Calculated properties

Compound  Space group  System  Functional  Remark  Result  lab value
B2PN  P-4m2, tetragonal  -  DFT (PBEsol)  without LO-TO splitting  highest optical phonon frequency at Γ 910 cm^-1  -
Ag3AsO4  P-43n, cubic  +1% biaxial strain in the (001) plane  SCAN  -  computed band gap 0.0 eV  unstrained Ag3AsO4 (P-43n): band gap = 1.55 eV (powder, diffuse reflectance)